How well do first-principles methods describe Eu5Bi3 (P63/mcm)?

Lattice constant a: calculated: DFT-PBEsol 9.418 Å | experiment: 9.555 Å (diffraction)
Volume: calculated: r2SCAN+rVV10 34.5 Å³/atom | experiment: 36.20 Å³/atom (diffraction)
Lattice constant c: calculated: DFT-PBEsol 6.889 Å | experiment: 7.326 Å (diffraction)